DFT results

formula, space group, system, functional, theoretical band gap [eV], measured
trigonal ZrSn4S8Se2, P3m1, biaxially strained by +1.5% in the (0001) plane, HSE06@PBE, 1.5, -
TiPbPBr, -, 2D form, HSE06 hybrid DFT, 0.0, -
hexagonal La4NiOS6, P6_3mc, -, DFT-LDA, 0.5, -
rhombohedral AgInPI, R3m, -, optB88-vdW, 0.0, -
Sn5GeSi4, Imm2, -1% biaxial strain in the (001) plane, HSE06@PBE, 0.8, -
Al2SeS, -, sheet, HSE06 hybrid DFT, 2.9, -
orthorhombic TaNb3C2N2, Pmm2, -, TPSS, 0.0, -
Sc4IrCuAl2, R-3m, -1% biaxial strain in the (0001) plane, DFT (PBE), 0.0, -
trigonal ScGe2SbTe5, P3m1, -, GW (G0W0 from PBE), 0.6, -
hexagonal Sc2MnO3S, P-6m2, -, DFT (PBE), 0.0, -
TaNbSe5, P2/m, -, HSE06@PBE, 0.7, -
rhombohedral In2GaAlO6, R3, "+3% [11-20] uniaxial strain, lateral dimensions fixed", DFT (PBEsol), 1.9, -
orthorhombic In2AlSb3, Imm2, -, r2SCAN meta-GGA, 0.6, -
rhombohedral Y2O3 (yttrium(III) oxide), R-3c, biaxially strained by -1.6% in the (11-20) plane, PBE0@PBE, 6.8, "unstrained Y2O3 (bixbyite, Ia-3): band gap = 5.5 eV"
hexagonal InB5N6, P-6m2, -, HSEsol, 0.0, -
rhombohedral GeSi6C7, R3m, at a pressure of 1.5 GPa, rev-vdW-DF2, 0.0, -
hexagonal AlSbO4 (aluminum antimonate), P6_3mc, -, HSE03, 4.1, -
PbSbAsO6, P312, -1% biaxial strain in the (0001) plane, DFT (PBE), 2.1, -
orthorhombic NbNF, Pmn2_1, -, DFT (PBEsol), 0.0, -
ScCu3Se3, R-3, "+3% biaxial strain in the (0001) plane, other dimensions held", PBE0, 2.5, -
beta-tin(II) selenide, -, -, DFT-LDA, 0.0, "SnSe (phase not stated): band gap = 0.9 eV (indirect, bulk)"
antifluorite rubidium sulphide, Fm-3m, -, HSE03, 2.8, -
tetragonal SrHfO3, I4/mcm, -, AM05, 4.0, "SrHfO3 (cubic perovskite, Pm-3m): band gap = 6.1 eV"
monoclinic Ti2HfMoC4, C2/m, -, r2SCAN meta-GGA, 0.0, -
orthorhombic Cd3F2Br2Cl2, Fmmm, -, DFT (PBE), 2.1, -
cubic Tl2RbBiI6, Fm-3m, -, PBE0, 4.0, -
cubic SrCaSn2O6, Fm-3m, at a pressure of 5 GPa, HSE06@PBE, 3.7, -
cubic PtCu, Pm-3m, -, DFT-LDA, 0.0, -
monoclinic W4S5Se3, Pm, "ordering with Pm symmetry, 18% of pairs unlike", r2SCAN0, 2.2, -
Pb2ZrTiO6, Fm-3m, -, DFT (PBEsol), 2.3, -
monoclinic HfMo5N6, C2/m, -, r2SCAN meta-GGA, 0.0, -
trigonal GeTaCSn, P3m1, -, revPBE, 0.0, -